Simulation summary

crystal	space group	measured	functional	remark	result
Ba2Zn(BO3)2	C2/m	-	r2SCAN	-	formation enthalpy -2.73 eV/atom
Sc3Ag2Zn2(112)	I4/mmm	-	r2SCAN	-	surface energy γ 1.44 J/m2
LaSc3O5(001)	Cmcm	-	r2SCAN	-	WF 3.23 eV
ZnAl2GeAs4	P2221	-	HSE06	-	computed VBM–CBM gap 1.32 eV
MnFe3Ga(21-1)	P21/m	-	r2SCAN	-	surface energy γ 1.92 J/m2
Ca2ZnAlO3(PO4)	P21	-	r2SCAN	-	formation enthalpy -2.88 eV/atom
Sm3Re2O9	P-1	volume 12.95 Å³/atom (diffraction)	r2SCAN	-	V/N 13.0 Å³ per atom
CsCl-type ScAl	-	-	r2SCAN	-	V/N 19.1 Å³ per atom
CsHf2Ir8Sb2	P4/mmm	-	r2SCAN	-	weighted surface energy γ̄ (Wulff shape) 0.63 J/m2; Wulff area fraction of the main facet family 75 %; ECS flatness 5.72; elongation of the Wulff shape 1; sphericity Ψ of the equilibrium particle shape 0.58; formation energy of a 5-nanometer particle -0.477 eV/atom
Ti4Cd2Zn2B7	P-3m1	-	r2SCAN	-	V/N 11.4 Å³ per atom
Hf5Pd3	P4/mmm	-	r2SCAN	-	ρ 13.18 g/cm3; energy above the lowest-energy combination of other phases 30 meV per atom; cohesive energy per atom 6.04 eV/atom; DOS at E_F 0.73 per eV per atom
Ba3AgS2	Cmcm	-	r2SCAN+rVV10	-	bulk elastic modulus 37 GPa
LiLaPd6B(311)	F-43m	-	PBEsol	-	surface energy γ 1.57 J/m2
Ga8P8H3Cl3	C2/m	-	r2SCAN+rVV10	-	V/N 19.9 Å³ per atom
GdCuGaGe24Si32P5	P1	-	r2SCAN	-	bulk elastic modulus 81 GPa
Zn16PdHf15O48(10-14)	R3	-	r2SCAN	may be polar	surface energy γ 1.57 J/m2